Computed values

compound	symmetry	system	observed	theory	remark	result
AlB2PAs2	Imm2	-	-	TASK	-	computed smallest direct gap 2.008 eV
Pb2MgN6C6O6	R-3	-	-	RS-DDH	-	computed smallest direct gap 5.779 eV
BaAu₂P₄	Fddd	+1% biaxial strain in the (010) plane	-	HISS	-	computed smallest direct gap 1.353 eV; ΔE vs. the undeformed cell 0.780 meV per atom; average in-plane normal stress (+ tensile, − compressive) 0.543 GPa
Al₄PAs₃	R3m	-1% biaxial strain in the (0001) plane	-	hybrid DFT (HSE06)	-	computed smallest direct gap 2.973 eV
2H-WS2	P63/mmc	-	smallest direct gap = 1.97 eV (roughly, as the A exciton's energy, at an unstated temperature, by spectroscopic ellipsometry, on exfoliated multilayer flakes)	rev-vdW-DF2	-	computed smallest direct gap 1.810 eV
InGaZnO4	R3m	-	InGaZnO4 (R-3m): band gap = 3.27 eV (powder, optical gap)	DD-r²SCANH	-	computed smallest direct gap 4.021 eV
InVO₄	Cmcm	+1.5% biaxial strain in the (100) plane	-	DFT (PBEsol)	-	computed smallest direct gap 3.139 eV
MgCd₂Te₃	Cc	-	-	HISS+SOC	-	computed smallest direct gap 2.160 eV
GaAlO₃	R3c	-	GaAlO3 (alloy, R-3c): band gap = 6.45 eV (film, XPS energy-loss onset)	DFT (LDA)	-	computed smallest direct gap 4.114 eV
Cs₂SrCl₄	I4/mmm	on the lattice of Cs2CaCl4	-	DFT (r2SCAN)	-	computed smallest direct gap 5.874 eV
Li₂HfCl₆	P-31m	on the lattice of Li2HfBr6	-	DFT (LDA)	-	computed smallest direct gap 3.993 eV
ZnZrF₆	R-3	+1.6% uniaxial strain along [0001]	-	DFT (PBEsol)	-	computed smallest direct gap 6.311 eV
GeSiC₂	P-6m2	+1.5% uniaxial strain along [1-100], other dimensions held	-	TASK	-	computed smallest direct gap 2.311 eV
In2S2BrI	Pmm2	-	-	r²SCAN+rVV10	-	computed smallest direct gap 1.967 eV
K2SnSe3	P-1	-1% biaxial strain in the (001) plane	-	RS-DDH	-	computed smallest direct gap 3.238 eV
K₃H₂F	Immm	at 4.5 GPa	-	DFT (r2SCAN)	-	computed smallest direct gap 4.579 eV
scheelite-type BaWO₄	I4₁/a	-	-	BLYP	-	computed smallest direct gap 4.845 eV
chalcopyrite AgAlSe₂	I-42d	+2% uniaxial strain along [100]	unstrained AgAlSe2 (I-42d): band gap = 2.55 eV	hybrid DFT (HSE06)	-	computed smallest direct gap 2.308 eV
Ga₃Al₂P₂Sb₃	R3m	on the lattice of Ga3Al2As2Sb3	-	hybrid DFT (HSE06)	-	computed smallest direct gap 0.660 eV
Mg₂TaN₃	Cmc2₁	-	-	evGW@r²SCAN	-	computed smallest direct gap 5.112 eV
zinc-blende SiGe	F-43m	+3.6% shear strain between [001] and [110]	-	DFT (r2SCAN)	-	computed smallest direct gap 1.776 eV
AuPS2	Cm	-	-	HSE06+D3	-	computed smallest direct gap 1.265 eV
InPO₄	I4₁/amd	-	-	DFT (PBEsol)	-	computed smallest direct gap 3.105 eV
Ca₂AlNbO₆	I4/m	-	-	hybrid DFT (HSE06)	-	computed smallest direct gap 4.989 eV
BiSb₃STe₅	Pm	+2.4% uniaxial strain along [001], other dimensions held	-	HSE06+D3(BJ)	-	computed smallest direct gap 0.656 eV
Al₃BN₃P	P3m1	on the lattice of Ga3BN3P	-	B3PW91	-	computed smallest direct gap 2.513 eV
Li₂Ta₂SeS₃	P3m1	-0.75% uniaxial strain along [1-100]	-	HISS	-	computed smallest direct gap 1.849 eV
SrLaZnNbO6	P1	on the lattice of BaLaZnNbO6	-	hybrid DFT (HSE06)	-	computed smallest direct gap 5.117 eV
Sn₃GeS₂Se₆	P3m1	+1.2% uniaxial strain along [1-100]	-	optB88-vdW	doubtful: the gap is so narrow that the bands may be crossed or inverted	computed smallest direct gap 0.438 eV
Cs4ZnSb2	R-3m	-	-	DD-RSH-CAM	-	computed smallest direct gap 2.053 eV
CsNaZn2P2	P-3m1	-	-	HSEsol	-	computed smallest direct gap 1.472 eV
TiHfPtSe₆	P312	-	-	DFT (r2SCAN)	-	computed smallest direct gap 0.795 eV